Computed values

At the r2SCAN+D3(BJ)-ATM level, calcium silver antimonide (CaAgSb) [Pnma] shows a volume of 25 Å³ per atom. In experiments on CaAgSb (Pnma), the volume is 24.75 Å³/atom (diffraction).

At the r2SCAN-L level, Sc substituting for Ta in TaMoN [P4/nmm] (1 in 8) (remark: doubtful: it includes the strain energy of another functional's geometry) shows a substitution energy of -1.7 eV.

At the r2SCAN+SOC level, the Ga1 Ge2 Sb1(110) surface [I-42d] (t_film = 4.2 Å) shows an electron affinity of 4.7 eV.

At the DFT-HSE06 level, a neutral In vacancy in Zr3Au2In intermetallic [P4/mmm] (24-atom simulation cell, with respect to the elemental phases) (remark: doubtful: it includes the strain energy of another functional's geometry) shows a defect formation energy of 3.0 eV.

According to DFT-r2SCAN, Cd substituting for Ni in Ni2In3 intermetallic [P-3m1] (1 out of 12) has a lattice constant a of 4.417 Å, a lattice constant c of 5.359 Å, a mean distance from the doped site to its 11 nearest neighbours of 2.877 Å and a change in volume per atom of 2.918 %.

At the DFT-r2SCAN level, a neutral Zr vacancy in Zr2RuGa3 intermetallic [P6_3/mmc] (36-atom simulation cell, with respect to the elemental phases) shows a defect formation energy of 2.1 eV.

At the PET-OMat-S (machine-learned potential) level, a neutral Y vacancy (next to 4 S and 2 Te) in Y3Te2S2 [P-1] (35-atom cell, from the pure elements) shows a defect formation energy of 2.2 eV.

At the DFT-PBEsol level, In substituting for Si in hafnium nickel silicide (HfNi2Si2) [I4/mmm] (1 out of 10) shows a substitution energy of 2.6 eV.

At the PET-MAD-S 1.6 (machine-learned potential) level, As substituting for Ge in tungsten digermanide [I4/mmm] (1 out of 18) shows a substitution energy of 0.2 eV.

At the DFT-HSE06 level, B substituting for N in C1 In2 N1 V4 [P-3m1] (1 out of 4) shows a density of states within about 0.4 eV of the Fermi level of 0.483 states/eV per atom.

At the optB88-vdW level, Mn substituting for P in Ag1 Cu2 P1 S4 [Pmn2_1] (1 out of 4) (remark: doubtful: it includes the strain energy of another functional's geometry) shows a substitution energy of -0.6 eV.

According to DFT-r2SCAN, a film with its surfaces parallel to the (10-10) planes of MgPd3Cu2 intermetallic (roughly 7 Å in thickness, corresponding to a {211} face of the cubic parent) has a calculated band gap of 0.0 eV.